LiCd2AlSiP4 [C2, monoclinic] / HSE / computed band gap Eg 2.0 eV
BeGaAlGeN4 [I-4, tetragonal] / r²SCAN / computed band gap Eg 3.7 eV
W16O47(O2) [P1, triclinic] / HSE / computed band gap Eg 2.5 eV
InSBr [R3m] / HSE06+D3 / computed band gap Eg 3.1 eV
neodymium platinum chloride (Nd3PtCl3) [I4132, cubic] / r2SCAN+rVV10 (remark: 4f levels left out) / computed band gap Eg 0.0 eV
Mg8Si7PoF48 [R-3, rhombohedral] / HSE / computed band gap Eg 7.5 eV
Sr23Si8XeO40 [P4, tetragonal] / HSE / computed band gap Eg 3.4 eV
Cd3(OH)2Cl4 [P3m1] / HSE06+D3 / computed band gap Eg 2.9 eV
NbCoAl intermetallic [Pnma, orthorhombic] / r²SCAN / computed band gap Eg 0.0 eV
Bi5AlTiSi5O21 [P1, triclinic] / B3LYP / computed band gap Eg 4.4 eV
Bi4W2TeO15 [C2/c, monoclinic] / r2SCANh / computed band gap Eg 3.2 eV
gallium aluminum selenide (GaAl2Se3) [P-3, trigonal] / r2SCAN+D4 / computed band gap Eg 1.7 eV
yttrium bismuth tin oxide (YBiSn2O7) [Imma, orthorhombic] / r2SCANh / computed band gap Eg 4.2 eV
bismuth oxide (Bi4O7) [P-1, triclinic] / HSE / computed band gap Eg 2.4 eV; vs experimental value: band gap 1.89 eV (optical gap quoted from earlier work)
vanadium oxide (VO2) [Pbca, orthorhombic] / HSE / computed band gap Eg 1.7 eV; vs experimental value: VO2 (phase not stated): band gap 0.6 eV (approximate value)
cerium actinium oxide (Ce2Ac2O7) [Fd-3m, cubic] / r2SCAN+rVV10 / computed band gap Eg 2.6 eV